DFT results

strontium titanium niobium oxide Sr2TiNbO6 (P4/mmm) / revPBE / calculated band gap: 0.0 eV
GaAlO3 (R-3) / HSE06@PBE / calculated band gap: 5.5 eV; vs lab value: GaAlO3 (alloy, R-3c): band gap = 6.45 eV (film, XPS energy-loss onset)
rock-salt lithium hydride, -1% equibiaxial strain in (111) / r²SCAN / calculated band gap: 3.6 eV
MgZnGe2O6 (R3), on the lattice of MgZnSn2O6 / GW (G0W0@PBE) / calculated band gap: 3.5 eV
cadmium arsenide CdAs (Fm-3m) / BLYP / calculated band gap: 0.0 eV
Cd3AsBi (Cmme) / GGA-PBE / calculated band gap: 0.0 eV
cesium gold manganese chloride Cs2AuMnCl6 (P-3m1), at 6 GPa / GGA-PBE / calculated band gap: 0.0 eV
mercury zinc sulfide HgZn5S6 (Pm), at the lattice parameters of HgZn5Se6 / HSE06@PBE / calculated band gap: 1.9 eV
potassium metatantalate (KTaO3) (R3m) / r²SCAN / calculated band gap: 2.7 eV; vs lab value: KTaO3 (perovskite, Pm-3m): band gap = 3.5 eV (approximate)
2H-stannic sulfide / LDA / calculated band gap: 1.0 eV; vs lab value: band gap = 2.22 eV (hexagonal, 300 K)
bismuth scandium sulfide BiScS3, two-dimensional (2D) nanosheet / GLLB-SC / calculated band gap: 3.6 eV
Zr3Ge3N8 (R-3m) / HSE06+D3(BJ) / calculated band gap: 0.4 eV
lithium gallium tungsten oxide LiGaW2O8 (P2/c), [001], [010] shear strain component = +3% / GGA-PBEsol / calculated band gap: 3.2 eV
B2 PdCu, at 12 GPa / revPBE / calculated band gap: 0.0 eV; vs lab value: PdCu (Pm-3m) at ambient pressure: band gap = 0 eV (metallic, no gap)
TiPt3SSe7 (Pm) / LDA / calculated band gap: 0.0 eV
rhombohedral antimony(III) iodide (R-3), (0001) biaxial strain, ε∥ = +1%, ε⊥ = 0 / PBE+D3(BJ) / calculated band gap: 2.0 eV; vs lab value: unstrained SbI3 (R-3): band gap = 2.3 eV
Ba2SmCu3O7 (Pmmm), +2.4% biaxial strain in the (001) plane / GGA-PBEsol / calculated band gap: 0.0 eV
Mg2Zn2STe3 (Pm) / r²SCAN / calculated band gap: 1.1 eV
niobium tungsten oxide Nb3WO8 (C2/m), -2.25% equibiaxial strain in (001) / LDA / calculated band gap: 0.0 eV
tungsten(IV) sulfide (WS2) (P63/mmc), [11-20] axis strained by +2.4%, remaining dimensions unchanged / GW (G0W0@PBE) (remark: doubtful: the step to a band edge, which was taken from another method's bands, may not hold here) / calculated band gap: 1.3 eV; vs lab value: unstrained WS2 (layer-type, P63/mmc): band gap = 1.35 eV
ordered Sc0.8Ga0.2N (C2/m) / WC / calculated band gap: 0.4 eV
KLaTiO4 (P4/nmm), -1.6% biaxial strain in the (001) plane / r²SCAN / calculated band gap: 3.0 eV; vs lab value: unstrained KLaTiO4 (P4/nmm): band gap = 4.09 eV (powder)
ordered Ca0.75Sr0.25 (Pm-3m) / PBEsol+SOC / calculated band gap: 0.0 eV
ordered Hf0.75Zr0.25O2 (Pmm2), -1.5% equibiaxial strain in (010) / GGA-PBEsol / calculated band gap: 4.3 eV
yttrium gallium aluminum oxide Y2GaAlO6 (R3) / HSE / calculated band gap: 6.1 eV
Zr3Mo3GaSn (R3), at 9 GPa / RPBE / calculated band gap: 0.0 eV
LuCuNBr (P3m1), at the lattice parameters of LuCuNI / revPBE / calculated band gap: 1.4 eV
SnSb2Te4, two-dimensional (2D) nanosheet / HSE (remark: doubtful: the step to a band edge, which was taken from another method's bands, may not hold here) / calculated band gap: 0.8 eV
Ga2SbB3N6 (P3m1), at the lattice parameters of Ga2AlB3N6 / revTPSS / calculated band gap: 0.5 eV
BaSrZrTiO6 (Pmm2) / HSEsol / calculated band gap: 3.9 eV
bismuth sulphide (Bi2S3), two-dimensional (2D) nanosheet / HSEsol / calculated band gap: 2.1 eV
manganese zinc telluride Mn2ZnTe3 (P-3m1), under uniaxial strain of -1.5% in the [0001] direction / HSEsol / calculated band gap: 0.0 eV